At the PBEsol+D3(BJ) level, wurtzite zinc telluride (space group P63mc) shows a bulk modulus K of 54 GPa. Experimentally, ZnTe (F-43m) has a bulk modulus of 51 GPa.

At the DFT-PBEsol level, hexagonal ordered Si0.5Ge0.5 (space group P63/mmc) shows a bulk modulus K of 81 GPa.

According to MACE-MPA-0 (machine-learned potential), NbRu (space group P4/mmm) has a bulk modulus K of 203 GPa.

At the DFT-PBEsol level, tetragonal TiTaRuCu (space group P4mm) shows a bulk modulus K of 210 GPa.

At the DFT-PBE level, L12 TaIr3 (space group Pm-3m) shows a bulk modulus K of 327 GPa.

According to WC, tetragonal strontium disulfide (space group I4/mcm) has a bulk modulus K of 56 GPa.

At the DFT-PBEsol level, monoclinic ordered Cd0.5Hg0.5Se (space group Cm) shows a bulk modulus K of 52 GPa.

According to PET-OMAD-S (machine-learned potential), rhombohedral ordered HgS0.5Se0.5 (space group R3m) has a bulk modulus K of 53 GPa.

According to MACE-MPA-0 (machine-learned potential), hexagonal CeYIr6B4 (space group P6/mmm) has a bulk modulus K of 247 GPa.

At the DFT-PBE level, orthorhombic In2GaSb2As (space group Imm2) shows a bulk modulus K of 42 GPa.

At the r2SCAN+D3(BJ) level, trigonal TiSSe (space group P-3m1) shows a bulk modulus K of 41 GPa.

According to DFT-PBE, Ga5AlAs6 (space group C222) has a bulk modulus K of 63 GPa.

At the DFT-PBE level, cubic sodium manganese trifluoride (space group Pm-3m) (remark: not the ground state) shows a bulk modulus K of 64 GPa.

At the PET-MAD-S 1.6 (machine-learned potential) level, tetragonal ordered InP0.25Sb0.75 (space group P-4m2) (at the lattice parameters of In4AsSb3) shows a bulk modulus K of 43 GPa.

According to PET-OMAD-S (machine-learned potential), trigonal In3AlGa2P6 (space group P31m) has a bulk modulus K of 71 GPa.

At the GFN1-xTB (tight binding) level, 2H-tungsten disulfide shows a bulk modulus K of 63 GPa. As measured, WS2 (P63/mmc) has a bulk modulus of 61 GPa.

According to DFT-PBE, trigonal GaAl2SbAs2 (space group P3m1) has a bulk modulus K of 57 GPa.

According to SevenNet-0+D3(BJ) (machine-learned potential), orthorhombic BiSbS2I2 (space group Pmn21) has a bulk modulus K of 22 GPa.

According to PET-OMat-S (machine-learned potential), rhombohedral ordered AlAs0.5P0.5 (space group R3m) has a bulk modulus K of 74 GPa.

According to CHGNet 0.3.0 (machine-learned potential), tetragonal PdFe (space group P4/mmm) (at the lattice parameters of NiFe) has a bulk modulus K of 485 GPa.

According to DFT-PBEsol, rhombohedral La2PbTiO6 (space group R-3) has a bulk modulus K of 104 GPa.

According to DFT-PBE, ZnSiP2 (space group I-42d) (on the lattice of ZnGeP2) has a bulk modulus K of 64 GPa. As measured, unstrained ZnSiP2 (I-42d) has a bulk modulus of 97.5 GPa (powder).

According to DFT-PBE, trigonal MoReP2 (space group P-3m1) has a bulk modulus K of 233 GPa.

According to SevenNet-0 (machine-learned potential), SrCa6Si (space group P4/mmm) has a bulk modulus K of 17 GPa.

According to PET-MAD-S 1.6 (machine-learned potential), orthorhombic HfNb3N4 (space group Pmm2) has a bulk modulus K of 234 GPa.

At the MACE-MPA-0 (machine-learned potential) level, monoclinic B4P2AsSb (space group Cm) shows a bulk modulus K of 152 GPa.

According to SevenNet-0 (machine-learned potential), monoclinic CaZrPd4P4 (space group C2/m) (remark: doubtful: it relaxed to a cell whose proportions differ from the given one's by over 8%) has a bulk modulus K of 119 GPa.

According to EAM (force field), tetragonal Fe6Co6PtNi (space group P4mm) has a bulk modulus K of 189 GPa.

At the MACE-MPA-0 (machine-learned potential) level, rhombohedral mercuric oxide (space group R3m) shows a bulk modulus K of 82 GPa. In the lab, HgO (Pnma) shows a bulk modulus of 44 GPa.

According to DFT-PBEsol, Li2Sr (space group Fd-3m) has a bulk modulus K of 13 GPa.

According to SevenNet-l3i5 (machine-learned potential), Pb5ZnS4Se2 (space group C2/m) has a bulk modulus K of 21 GPa.

According to DFT-PBEsol, tetragonal Li3Cl2F (space group I4/mmm) has a bulk modulus K of 29 GPa.